Simulation summary

YCo4B2C (Cmmm) was studied in DFT-r2SCAN, where its net moment equals 0.0 μB per atom.
Mg2Be17 (R-3m) was studied in DFT-r2SCAN, where its volume equals 9 Å³ per atom.
Sr2LaVO3N2 (P21/c) was studied in DFT-r2SCAN, where its shear modulus equals 58 GPa and its Young's modulus equals 142 GPa.
The (001) facet of LaCuI4 (P4/nbm) was studied in r2SCAN+D4, where its surface energy equals 0.1 J/m².
Within DFT-r2SCAN, BaSi4O9 (Ama2) is found to have a net moment of 0.0 μB per atom.
Within DFT-r2SCAN, Hf6Ti2N9 (Immm) is found to have a shear modulus of 155 GPa and a Young's modulus of 387 GPa.
Si16O31 (C2) was studied in DFT-HSE06, where its calculated least direct gap equals 6.64 eV.
AgPO3 (C2/c) was studied in DFT-r2SCAN, where its energy of formation equals -1.7 eV per atom.
Experiment gives Fe2N (Pbcn) an ordered moment of 0.06 μB (for Fe, average moment per Fe). Experiment gives Fe2N (ζ, Pbcn) a saturation moment per atom of 0.033 μB. Fe2N (Pnnm) was studied in DFT-r2SCAN, where its largest atomic moment equals 2.60 μB, its magnetisation equals 0.00 T, its size of the spin polarisation at Fermi level equals 0.00 % and its lead of parallel spins over the best other order equals -27 meV per magnetic atom.
Within DFT-r2SCAN, Cu2MgGeSe4 (Pmn21) is found to have an energy of formation of -0.6 eV per atom.
Within DFT-r2SCAN, interstitial oxygen in LiCa3SbO6 (R-3c) is found to have a binding energy of one added O atom of -0.95 eV, a volume that one added O atom takes up of 13.9 Å³ and a change of the cell's net moment with one O atom added of 0.00 μB.
Zr2Ni2Cu5 (C2/m) was studied in DFT-PBEsol, where its mean energy of a set of vacancies equals 1.65 eV.
Experiment gives GeTe (R3m) a density of 6.2 g/cm³ and a cohesive energy of 589 kJ/mol (heats of formation). Within r2SCAN+rVV10, GeTe (R-3m) is found to have a density of 5.84 g/cm³, a cohesive energy of 3.35 eV/atom and a states at Fermi level of 0.034 per eV per atom.
Within DFT-r2SCAN, interstitial Cu in V2Mo2O11 (P-1) is found to have a volume that one added Cu atom takes up of 4.4 Å³ and a change of the cell's net moment with one Cu atom added of 1 μB.
As measured, Cs2Sn2O3 (orthorhombic, Pnma) has a density of 4.84 g/cm³. Within DFT-HSE06, Cs2Sn2O3 (R-3m) is found to have a calculated least direct gap of 1.71 eV, a calculated band gap with spin-orbit coupling of 1.63 eV, a density of 4.92 g/cm³ and an energy above competing phases of 27 meV/atom.
Within DFT-HSE06, cubic perovskite SrVO3 is found to have a calculated least direct gap of 2.23 eV, a density of 5.48 g/cm³ and an energy above competing phases of 45 meV/atom.